Computed values

Q: What does rev-vdW-DF2 give for RbCd₄P₂Sb in R3̄m (using the RbCd₄P₂As cell parameters)?
A: The electronic density of states near the Fermi level (within about 0.2 eV) is 0.074 states/eV per atom.

Q: What does DFT-HSE06 give for intermetallic EuLaPt₂Zn₂ in P3̄m1?
A: The computed bandgap is 0.0 eV.

Task: estimate the DFT-r2SCAN result for the zirconium vanadium aluminum nitride Zr₂VAlN₂ in Imm2 (using the Ti₂VAlN₂ cell parameters).
Answer: computed bandgap 0.0 eV

Q: What does DFT-HSE06 give for the rubidium scandium oxide RbScO₂ in P6₃/mmc (-2% [11̄00] uniaxial strain) (remark: without LO-TO splitting)?
A: The highest phonon wavenumber at q = 0 (without LO–TO splitting) is 620 1/cm.

Q: What does M08-HX give for Be₂Al₂Si₂P₅N in P1 (-1.2% [100] uniaxial strain)?
A: The computed bandgap is 3.8 eV.

Task: estimate the DFT-HSE06 result for orthorhombic perovskite bismuth indate in Pna2₁.
Answer: computed minimum direct band gap 4.299 eV

Task: estimate the DFT-HSE06 result for chalcopyrite CuBSe₂ (biaxially strained by -4.5% in the (100) plane, cell otherwise fixed).
Answer: computed minimum direct band gap 2.003 eV, elastic strain energy 50.88 meV per atom and half-trace of the in-plane stress tensor (compression negative) -11.77 GPa

Task: estimate the evGW0@r2SCAN result for HfZr₂S₃Se₃ in P3m1.
Answer: computed minimum direct band gap 2.273 eV

Task: estimate the DFT-r2SCAN result for the titanium tungsten nitride Ti₃WN₂ in Imma.
Answer: formation energy -1.1 eV atom⁻¹

Q: What does SevenNet-l3i5 (machine-learned potential) give for intermetallic LaAg₂Al₂ in I4/mmm?
A: The formation energy is -0.4 eV atom⁻¹.

Q: What does PBE0 give for chalcopyrite silver aluminum disulfide in I4̄2d?
A: The computed bandgap is 3.8 eV.
Experimentally, AgAlS2 (I-42d) has a band gap of 3.13 eV (single crystal, room-temperature gap).

Q: What does r2SCAN+rVV10 give for Au4MnCu in P2/m?
A: The volume is 16 Å³/atom.

Q: What does DFT-PBEsol give for ScNiAs in F-43m?
A: The formation energy is -1.0 eV atom⁻¹.

Task: estimate the PET-MAD-S 1.6 (machine-learned potential) result for intermetallic Ca₃MgAg₂ in P4/mmm.
Answer: K_0 35 GPa

Q: What does DFT-PBEsol give for the indium gallium aluminum arsenide InGaAlAs₃ in P3m1 (+1.5% [0001] uniaxial strain)?
A: The volume is 25 Å³/atom.

Task: estimate the DFT-PBEsol result for Ca3S2Te in P-3m1.
Answer: static ε_r 13

Q: What does DFT-PBEsol give for intermetallic BaSrAg in I4mm?
A: The elastic stiffness coefficient c33 is 30.29 GPa, the elastic stiffness coefficient c44 is 10.55 GPa, the Drude plasma energy ħω_p averaged over directions is 3.448 eV, the ħω_p,ab is 3.456 eV, the c-axis unscreened plasma energy is 3.431 eV and the direction-averaged resistivity scaling figure of merit (ρ_0λ) is 17.33 10⁻¹⁶ Ω m².

Task: estimate the DFT-PBEsol result for intermetallic Ba₂AuAl₇ in P4̄m2 (remark: doubtful).
Answer: room-temperature resistivity 40 micro-ohm cm

Q: What does DFT-PBEsol give for the magnesium beryllium cadmium telluride MgBe₄CdTe₆ in P3?
A: The effective mass of electrons is 0.44 m₀.

Task: estimate the DFT-HSE06 result for the manganese cobalt phosphide MnCoP₄ in P2/m.
Answer: volume 13 Å³/atom

Task: estimate the MACE-MPA-0 (machine-learned potential) result for V6RuMo in Amm2.
Answer: formation energy -0.2 eV atom⁻¹

Q: What does DFT-r2SCAN give for the rubidium gold iodide Rb₄AuI₃ in Cmmm?
A: The frequency of the lowest Γ-point optical mode (negative values denote imaginary frequencies) is 22.68 1/cm, the ⟨ε_∞⟩ is 2.835 and the mean long-wavelength refractive index is 1.684.

Task: estimate the DFT-PBEsol result for the cesium rubidium magnesium bromide CsRb₂MgBr₅ in Immm.
Answer: K_0 16 GPa

Q: What does DFT-PBEsol give for intermetallic CeAg₂In in Fm3̄m?
A: The lattice parameter along the a axis is 6.997 Å, the volumetric mass density is 9.127 g/cc and the average nearest-neighbor distance is 3.030 Å.
Experiment gives CeAg2In (Fm-3m) a = 7.108 Å (diffraction).

Task: estimate the MACE-MPA-0 (machine-learned potential) result for intermetallic Nb₅Ag in Cmmm (-1.5% [100] uniaxial strain) (remark: without LO-TO splitting).
Answer: highest phonon wavenumber at q = 0 (without LO–TO splitting) 202 1/cm

Task: estimate the DFT-r2SCAN result for calcium tungsten oxide in I4₁/a (under +3.38% shear between [110] and [001]).
Answer: frequency of the lowest Γ-point optical mode (negative values denote imaginary frequencies) 83.98 1/cm

Q: What does DFT-r2SCAN give for ordered Zn₀.₂₅Cd₀.₇₅Se in P4̄3m?
A: The volumetric mass density is 5.474 g/cc, the average nearest-neighbor distance is 2.542 Å, the lattice parameter along the a axis is 6.018 Å, the mean bond length at the Zn site for 4-fold coordination is 2.475 Å and the mean bond length at the Cd site for 4-fold coordination is 2.652 Å.

Task: estimate the DFT-r2SCAN result for Ti₄C₂SiSn in P6̄m2.
Answer: room-temperature resistivity 21 micro-ohm cm

Q: What does DFT-PBEsol give for In₄Al₂AsP₅ in P3m1?
A: The frequency of the lowest Γ-point optical mode (negative values denote imaginary frequencies) is 33.68 1/cm.

Q: What does vdW-DF give for RhAsSe in P213 (-1.5% biaxial strain in the (111) plane)?
A: The computed bandgap is 0.9 eV.

Task: estimate the DFT-PBEsol result for NdInOSe₂ in P4/nmm (at 1.5 GPa).
Answer: net spin moment 0.6 μB per atom

Task: estimate the DD-r2SCANH+SOC result for the indium lead iodide In₂PbI₆ in R3.
Answer: computed minimum direct band gap 2.246 eV